formula; space group; system; method; remark; result; expt.
CdSnO3; P21/m; (010) surface, 6.5 Å film; DFT-PBEsol; -; calculated E_gap 1.06 eV; bulk CdSnO3 (Pnma): optical gap 3.0 eV (at an unstated temperature)
B₇P₂As₃Sb₂; R3m; Ni atom occupying a B lattice site (NiB) (next to 1 As and 3 P), 1 out of 28; MS-B86bl; doubtful: the moment doesn't fit the electron count, so bands are partly filled on this k-mesh; "net magnetic moment of the simulation cell (spin only) 0.625 μ_B; largest single-site spin moment (m_max) 0.338 μ_B"; -
BaPtPd2; C2/m; -; DFT-PBEsol; -; DOS within ~0.4 eV of EF 0.633 states/eV per atom; -
ZrAu2Al2; -; (100) film, about 8 Å thick; DFT (r2SCAN); -; vacuum work function 4.52 eV; -
La₂Pd₆Al; R3̄m; -; DFT-PBEsol; -; mean atomic volume 18.5 A^3/atom; -
In₄Al₃P₆As; R3m; -; HSE12s; -; "calculated largest spacing between adjacent energy levels near the Fermi level 1.815 eV; calculated energy of the lowest unoccupied state relative to the highest occupied state 1.815 eV"; -
ordered PbSe₀.₂₅Te₀.₇₅; Pm; neutral Se antisite on the Te site (SeTe) (site 1 of 3), 32 atoms per supercell, pure elements as reference; hybrid DFT (HSE06); -; ΔEf -0.17 eV; -
BeZn₄Se₃Te₂; Imm2; -; PET-OMAD-S+D3(BJ) (machine-learned potential); -; formation energy per atom -0.47 eV per atom; -
Rh6SnPb; Cmmm; -; hybrid DFT (HSE06); -; "DOS within ~0.4 eV of EF 0.762 states/eV per atom; Hill shear modulus 70.58 GPa; polycrystalline Young's modulus (Hill) 191.2 GPa; maximum phonon frequency at Γ (simulation cell) 224.0 cm-1; mixing energy relative to Rh₃Sn and Rh₃Pb in the I4/mmm structure 1.176 meV per atom; Poisson's ratio (Hill) 0.355"; -
IrB (iridium monoboride); Pnma; (0 1 0) face, 5.7 Å thick layer; DFT (r2SCAN); -; DOS within ~0.4 eV of EF 0.280 states/eV per atom; -
tetrataenite (NiFe); -; Pb atom occupying a Ni lattice site (PbNi), 1 out of 16; DFT-PBEsol; -; "DOS within ~0.4 eV of EF 0.832 states/eV per atom; spin polarization near EF -32.42 %; largest single-site spin moment (m_max) 2.571 μ_B"; -
SrNbNO₂; I4cm; -; DFT (LDA); -; mean atomic volume 12.8 A^3/atom; -
In4Al2N5As; Cm; neutral N vacancy (next to 4 In), 36-atom cell; MS1; -; DOS within ~0.4 eV of EF 0.152 states/eV per atom; -
V12Ga3Sn; Pmmm; neutral V-on-Ga antisite (site 2 of 2), 32-atom cell, from the pure elements; SevenNet-0 (machine-learned potential); -; ΔEf 0.68 eV; -
ordered BaS₀.₂Se₀.₈; Immm; (1 0 0) face, 9.2 Å thick layer; LAK; -; E_vac − E_CBM 1.78 eV; -
Cs₅AgBr₄; I4/mmm; -; TM; -; me* 0.45 m_0; -
Ti4Al7Ge; C2; far pair; DFT (LDA); -; DOS within ~0.4 eV of EF 0.512 states/eV per atom; -
Ni2GeSi; P21/m; -; SevenNet-l3i5 (machine-learned potential); without LO-TO splitting; ω_max(Γ) 358 cm-1; -
Mg5Zn3O8; P3m1; Ca substituting for Mg (site 1 of 5), 1 in 15; HSEsol; -; "calculated largest spacing between adjacent energy levels near the Fermi level 3.333 eV; calculated energy of the lowest unoccupied state relative to the highest occupied state 3.333 eV"; -
CdZnS2; Pmc21; (110) surface, 10.2 Å film; hybrid DFT (HSE06); -; γ_surf 0.38 J m⁻²; -
SmSeO₃Cl; Pnma; (0 1 0) face, 3.6 Å thick layer; HISS; -; E_vac − E_CBM 3.86 eV; -
Ba₂ScAgO₄; P4/mmm; Cd atom occupying a Sc lattice site (CdSc), 1 out of 4; SevenNet-0+D3(BJ) (machine-learned potential); -; substitution energy E_sub 7.76 eV; -
TiNb2WAl12; Cmm2; neutral Ti-on-Al antisite (next to 8 Al, 2 Ti and 2 W), 48-atom cell; optB86b-vdW; -; DOS within ~0.4 eV of EF 0.284 states/eV per atom; -
Ba₃PbO₄; P4mm; -; rev-vdW-DF2; doubtful: the cell and its end members may not have kept one structure; mixing energy relative to PbO and BaO in the P4/nmm structure -3.858 meV per atom; -